Q: What does DFT-PBE give for AlGa$_2$AsSb$_2$ (Imm2, orthorhombic)?
A: The unit-cell parameter a is 4.290 Å, the b lattice parameter is 4.300 Å, the lattice parameter c is 18.11 Å, the crystallographic density D$_x$ is 4.821 g/cm3, the average nearest-neighbor distance ⟨d$_{NN}$⟩ is 2.603 Å and the distance from arsenic to the closest atom in its first coordination shell is 2.535 Å.

Task: estimate the DFT-PBEsol result for a two-dimensional (2D) nanosheet of Sb$_2$Te$_3$.
Answer: unit-cell parameter a 4.237 Å, average nearest-neighbor distance ⟨d$_{NN}$⟩ 3.013 Å and thickness t measured between outermost atomic centres 7.344 Å

Q: What does PBE+D3(BJ) give for HfSnS2Se2 (P3m1) (-4.5% biaxial strain in the (0001) plane)?
A: The unit-cell parameter a is 3.536 Å, the lattice parameter c is 12.26 Å, the crystallographic density D$_x$ is 6.496 g/cm3, the average nearest-neighbor distance ⟨d$_{NN}$⟩ is 2.568 Å, the distance from selenium to the closest atom in its first coordination shell is 2.647 Å and the maximum distance from Se to its first-shell neighbors is 2.648 Å.

Q: What does DFT-PBEsol give for SnSiC$_2$ (R3m, rhombohedral)?
A: The unit-cell parameter a is 3.322 Å, the lattice parameter c is 16.38 Å, the crystallographic density D$_x$ is 5.434 g/cm3 and the average nearest-neighbor distance ⟨d$_{NN}$⟩ is 1.950 Å.

Task: estimate the PBE+D3(BJ) result for NbW$_2$TiS$_8$ (P3m1, trigonal) ((0001)-plane biaxial strain: -2%).
Answer: unit-cell parameter a 3.157 Å, lattice parameter c 24.03 Å, crystallographic density D$_x$ 6.124 g/cm3, average nearest-neighbor distance ⟨d$_{NN}$⟩ 2.409 Å, distance from sulfur to the closest atom in its first coordination shell 2.384 Å and maximum distance from S to its first-shell neighbors 2.438 Å

Task: estimate the DFT-PBEsol result for 39R-SiC (R3m, rhombohedral).
Answer: unit-cell parameter a 3.079 Å, lattice parameter c 98.16 Å, crystallographic density D$_x$ 3.223 g/cm3, average nearest-neighbor distance ⟨d$_{NN}$⟩ 1.885 Å, distance from carbon to the closest atom in its first coordination shell 1.884 Å and maximum distance from C to its first-shell neighbors 1.893 Å
In experiments on SiC (R3m), a = 3.073, c = 82.94 Å (33R, hexagonal axes). In experiments on SiC (phase not stated), the density is 3.2 g/cm³ (fibre).

Q: What does rev-vdW-DF2 give for orthorhombic GeS (Pnma) (+1.2% biaxial strain in the (100) plane)?
A: The unit-cell parameter a is 10.55 Å, the b lattice parameter is 3.732 Å, the lattice parameter c is 4.331 Å, the crystallographic density D$_x$ is 4.080 g/cm3, the average nearest-neighbor distance ⟨d$_{NN}$⟩ is 2.455 Å and the distance from sulfur to the closest atom in its first coordination shell is 2.455 Å.
In experiments on GeS (orthorhombic layered, Pnma), a = 10.494, b = 3.642, c = 4.305 Å (single crystal, 300 K, single-crystal XRD, on the paper's own axes). In experiments on unstrained GeS (orthorhombic, B16 type, Pnma), the density is 4.2 g/cm³.

Q: What does DFT-PBE give for TaNbAsP (Imm2) (-3% biaxial strain in the (001) plane)?
A: The unit-cell parameter a is 3.274 Å, the b lattice parameter is 3.330 Å, the lattice parameter c is 11.95 Å, the crystallographic density D$_x$ is 9.680 g/cm3, the average nearest-neighbor distance ⟨d$_{NN}$⟩ is 2.534 Å and the distance from arsenic to the closest atom in its first coordination shell is 2.573 Å.

Task: estimate the DFT-PBEsol result for Al$_2$LuLaO$_6$ (Imm2, orthorhombic) ((100)-plane biaxial strain: -1%).
Answer: unit-cell parameter a 5.313 Å, b lattice parameter 7.380 Å, lattice parameter c 5.234 Å, crystallographic density D$_x$ 7.505 g/cm3, average nearest-neighbor distance ⟨d$_{NN}$⟩ 1.962 Å and distance from lanthanum to the closest atom in its first coordination shell 2.310 Å

Q: What does DFT-PBEsol give for paraelectric LiNbO3 (R-3c) (at 2.5 GPa)?
A: The unit-cell parameter a is 5.156 Å, the lattice parameter c is 13.57 Å, the crystallographic density D$_x$ is 4.715 g/cm3, the average nearest-neighbor distance ⟨d$_{NN}$⟩ is 1.952 Å, the distance from oxygen to the closest atom in its first coordination shell is 1.946 Å and the maximum distance from O to its first-shell neighbors is 1.973 Å.
Experiment gives LiNbO3 (R-3c) at ambient pressure a = 5.138, c = 13.499 Å (diffraction). Experiment gives LiNbO3 (R3c) at ambient pressure a density of 4700 kg/m³ (single crystal, trigonal 3m).

Q: What does DFT-PBEsol give for NbTi3O8 (P2/m) (+1% biaxial strain in the (010) plane)?
A: The unit-cell parameter a is 4.704 Å, the b lattice parameter is 2.933 Å, the lattice parameter c is 9.415 Å, the crystallographic density D$_x$ is 4.660 g/cm3, the average nearest-neighbor distance ⟨d$_{NN}$⟩ is 1.968 Å and the distance from titanium to the closest atom in its first coordination shell is 1.931 Å.

Q: What does DFT-PBE give for a two-dimensional (2D) nanosheet of Bi$_4$SeTe$_5$ (uniaxially strained by +1% along a shortest lattice vector)?
A: The unit-cell parameter a is 4.423 Å, the b lattice parameter is 7.566 Å, the average nearest-neighbor distance ⟨d$_{NN}$⟩ is 3.054 Å, the thickness t measured between outermost atomic centres is 7.610 Å, the distance from selenium to the closest atom in its first coordination shell is 2.868 Å and the maximum distance from Se to its first-shell neighbors is 2.923 Å.

Q: What does DFT-PBEsol give for TiMgH$_3$ (Cmcm, orthorhombic)?
A: The unit-cell parameter a is 3.022 Å, the b lattice parameter is 11.98 Å, the lattice parameter c is 4.877 Å, the crystallographic density D$_x$ is 2.829 g/cm3 and the average nearest-neighbor distance ⟨d$_{NN}$⟩ is 1.874 Å.

Task: estimate the DFT (LDA) result for Ti$_4$BiCa$_2$LiO$_{12}$ (I4/mmm, tetragonal) (at a pressure of 4 GPa).
Answer: unit-cell parameter a 5.362 Å, lattice parameter c 15.16 Å, crystallographic density D$_x$ 5.178 g/cm3, average nearest-neighbor distance ⟨d$_{NN}$⟩ 2.044 Å and avg. NN distance at the Bi site (12 neighbors) 2.674 Å

Task: estimate the DFT-PBEsol result for Zr5Al2C3 (R-3m) (-0.5% biaxial strain in the (0001) plane).
Answer: unit-cell parameter a 3.285 Å, lattice parameter c 51.56 Å, crystallographic density D$_x$ 5.646 g/cm3, average nearest-neighbor distance ⟨d$_{NN}$⟩ 2.419 Å, distance from carbon to the closest atom in its first coordination shell 2.234 Å and maximum distance from C to its first-shell neighbors 2.360 Å

Task: estimate the DFT (LDA) result for SnZrBa$_6$O$_2$ (P4/mmm, tetragonal) (+1% uniaxial strain parallel to [001]).
Answer: unit-cell parameter a 5.326 Å, lattice parameter c 10.91 Å, crystallographic density D$_x$ 5.718 g/cm3, average nearest-neighbor distance ⟨d$_{NN}$⟩ 2.895 Å, distance from barium to the closest atom in its first coordination shell 2.655 Å and maximum distance from Ba to its first-shell neighbors 2.801 Å